Simulation summary

rhombohedral Ga2Al3P3As2 [R3m, #160], +1% biaxial strain in the (0001) plane
functional: GGA-PBEsol
remark: doubtful
relative permittivity εr (electronic contribution, averaged over directions): 10.04
orientationally averaged refractive index in the long-wavelength limit: 3.168

monoclinic CsRbTlInO4 [P2/m, #10]
functional: r²SCAN
relative permittivity εr (electronic contribution, averaged over directions): 4.423
orientationally averaged refractive index in the long-wavelength limit: 2.103

tetragonal Al2CS [P-4m2, #115]
functional: AK13
relative permittivity εr (electronic contribution, averaged over directions): 5.955
orientationally averaged refractive index in the long-wavelength limit: 2.440

monoclinic Na3In3Se2S4 [C2/m, #12]
functional: r²SCAN
relative permittivity εr (electronic contribution, averaged over directions): 5.729
orientationally averaged refractive index in the long-wavelength limit: 2.394

orthorhombic Ga4AlP4As [Imm2, #44], +1.6% biaxial strain in the (010) plane
functional: GGA-PBEsol
remark: doubtful
relative permittivity εr (electronic contribution, averaged over directions): 10.83
orientationally averaged refractive index in the long-wavelength limit: 3.291

lithium niobite (LiNbO2), -1% uniaxial strain along [11-20]
functional: AM05
relative permittivity εr (electronic contribution, averaged over directions): 8.473
orientationally averaged refractive index in the long-wavelength limit: 2.911

Sr2Ga2Al2TeS7 [Cm]
functional: GGA-PBEsol
relative permittivity εr (electronic contribution, averaged over directions): 5.530
orientationally averaged refractive index in the long-wavelength limit: 2.352

rock-salt TlBr [Fm-3m, #225]
functional: GGA-PBEsol
relative permittivity εr (electronic contribution, averaged over directions): 5.371
orientationally averaged refractive index in the long-wavelength limit: 2.317
birefringence Δn (ne − no): 0.000
measured: TlBr (CsCl type, Pm-3m): electronic permittivity 5.41, refractive index 2.384 (at 650 nm)

trigonal Cs6OSe2 [P-3m1, #164], on the lattice of Cs6OPo2
functional: r²SCAN
relative permittivity εr (electronic contribution, averaged over directions): 3.721
orientationally averaged refractive index in the long-wavelength limit: 1.929

AgAl3As2Te2 [P-4m2]
functional: GGA-PBEsol
remark: doubtful
relative permittivity εr (electronic contribution, averaged over directions): 9.756
orientationally averaged refractive index in the long-wavelength limit: 3.123

monoclinic Ba2HgO2Cl2 [C2/m, #12]
functional: DFT-LDA
relative permittivity εr (electronic contribution, averaged over directions): 3.658
orientationally averaged refractive index in the long-wavelength limit: 1.913
min. optical phonon freq. at Γ (imag. as negative): 77.99 cm-1

monoclinic Cu2B2STe2Se [C2, #5]
functional: r2SCAN+D3(BJ)
remark: doubtful
relative permittivity εr (electronic contribution, averaged over directions): 9.838
orientationally averaged refractive index in the long-wavelength limit: 3.136

Au3NbSe2Te2 [Cmm2], on the lattice of Ag3NbSe2Te2
functional: GGA-PBEsol
remark: doubtful
relative permittivity εr (electronic contribution, averaged over directions): 9.631
orientationally averaged refractive index in the long-wavelength limit: 3.103

LuAlNb2O8 [Cm]
functional: r²SCAN
relative permittivity εr (electronic contribution, averaged over directions): 4.027
orientationally averaged refractive index in the long-wavelength limit: 2.007

Ba2GaNbO6 [Fm-3m]
functional: AK13
relative permittivity εr (electronic contribution, averaged over directions): 4.641
orientationally averaged refractive index in the long-wavelength limit: 2.154
birefringence Δn (ne − no): 0.000

orthorhombic Sr2SnO4 [Cmce, #64]
functional: SG4
relative permittivity εr (electronic contribution, averaged over directions): 3.966
orientationally averaged refractive index in the long-wavelength limit: 1.992

cubic ZnTe, +4.5% shear strain between [001] and [110]
functional: GGA-PBEsol
remark: doubtful
relative permittivity εr (electronic contribution, averaged over directions): 9.147
orientationally averaged refractive index in the long-wavelength limit: 3.024
measured: unstrained ZnTe (sphalerite, F-43m): electronic permittivity 7.28; unstrained ZnTe (zincblende, F-43m): refractive index 2.8 (at 1030 nm)

rhombohedral MgCaO2 [R-3m, #166], -1.6% biaxial strain in the (0001) plane
functional: EV93
relative permittivity εr (electronic contribution, averaged over directions): 3.482
orientationally averaged refractive index in the long-wavelength limit: 1.866
birefringence Δn (ne − no): 0.011

zinc-blende BP [F-43m]
functional: r2SCAN+D3(BJ)-ATM
relative permittivity εr (electronic contribution, averaged over directions): 8.736
orientationally averaged refractive index in the long-wavelength limit: 2.956
birefringence Δn (ne − no): 0.000
measured: electronic permittivity 7.8 (300 K), refractive index 3 (at 632.8 nm, 298 K, Brewster angle)

monoclinic Sr4As2ClBr [P2/m, #10], +2% biaxial strain in the (100) plane, other dimensions held
functional: GGA-PBEsol
remark: doubtful
relative permittivity εr (electronic contribution, averaged over directions): 5.843
orientationally averaged refractive index in the long-wavelength limit: 2.417

trigonal Ba2Cd2O2SeTe [P3m1, #156], on the lattice of Ba2Zn2O2SeTe
functional: SOGGA
remark: doubtful
relative permittivity εr (electronic contribution, averaged over directions): 6.141
orientationally averaged refractive index in the long-wavelength limit: 2.478

InSe [Pnnm]
functional: GGA-PBEsol
remark: doubtful: it relaxed to a cell whose proportions differ from the given one's by over 8%
relative permittivity εr (electronic contribution, averaged over directions): 14.54
orientationally averaged refractive index in the long-wavelength limit: 3.813
measured: InSe (layered, R3m): electronic permittivity 7 (along c, reflectivity)

Fr2SnCl4 [I4/mmm]
functional: r²SCAN
relative permittivity εr (electronic contribution, averaged over directions): 3.590
orientationally averaged refractive index in the long-wavelength limit: 1.895

monoclinic KTlCu4Nb2S8 [Pm, #6], +2% biaxial strain in the (100) plane, other dimensions held
functional: GGA-PBEsol
relative permittivity εr (electronic contribution, averaged over directions): 6.145
orientationally averaged refractive index in the long-wavelength limit: 2.479